First-principles data

When Pb3CdSeTe3 (Pmmm, no. 47) (-3.6% strain applied along the [010] axis) is calculated with DFT (PBEsol), the uniaxial stress, positive in tension is -5.184 GPa.

When TiMoN2 (P3m1, no. 156) is calculated with DFT (PBEsol), the magnetic moment is 0.06 μB/atom.

We ran DFT (r2SCAN) on cubic perovskite AlBiO3 (Pm-3m) and found that its formation energy is -2.19 eV/atom.

We ran DFT (r2SCAN) on WGe2SiO8 (Imm2, no. 44) (at a pressure of 4 GPa) and found that its density of states within about 0.4 eV of the Fermi level is 0.162 states/eV per atom.

When In3GaSe3S (P3m1, no. 156) (at a pressure of 4 GPa) is calculated with PBEsol+D3, the hole mass (harmonic mean over directions) is 0.240 m_e.

We ran DFT (PBE) on MnFeCoGa (F-43m) and found that its magnetic moment is 0.76 μB/atom. Experimentally, it has a saturation moment per atom of 0.8 μB (5 K, SQUID magnetometry).

We ran PBE+U on Gd2Pt3Ge2 (Pbam, no. 55) and found that its magnetic moment is 2.01 μB/atom.

We ran DFT (r2SCAN) on BeMn2S2Se (P3m1, no. 156) (remark: not the ground state) and found that its volume is 20.6 Å³/atom.

We ran HSE06@PBE on SrGeS3 (R3m) and found that its calculated smallest direct gap is 0.892 eV.

We ran PET-OMat-S (machine-learned potential) on delafossite PdCoO2 (R-3m, no. 166) (-0.5% strain applied along the [11-20] axis) and found that its volume is 10.5 Å³/atom.

We ran DFT (PBE) on CoF3 (R-3c, no. 167) (+5.4% [11-20]/[0001] shear strain) and found that its spin polarisation near the Fermi level is -56.93 %, its largest spin moment on one atom is 1.880 μB, its energy relative to the unstrained cell is 6.217 meV/atom and its shear stress is 3.113 GPa. In experiments on unstrained CoF3 (R-3c), the ordered moment is 4.4 μB (for Co, 4.2 K).

We ran rev-vdW-DF2 on ordered HfS0.5Se1.5 (P3m1, no. 156) (+1% (0001) biaxial strain) and found that its volume is 24.8 Å³/atom.

When Pb2TiHfO6 (I4mm, no. 107) is calculated with hybrid DFT (HSE06), the calculated band gap is 3.79 eV.

We ran DFT (PBE) on InAl2PAs2 (I-4m2, no. 119) (at a pressure of 0.5 GPa) and found that its hole mass (harmonic mean over directions) is 0.208 m_e.

When CoSi2 (P6/mmm) is calculated with DFT (LDA) (remark: doubtful: it includes the strain energy of another functional's geometry), the energy relative to the Cmce structure is 836.6 meV/atom.

When InSc2Al3N6 (Amm2, no. 38) is calculated with mBJ, the hole mass (harmonic mean over directions) is 0.713 m_e.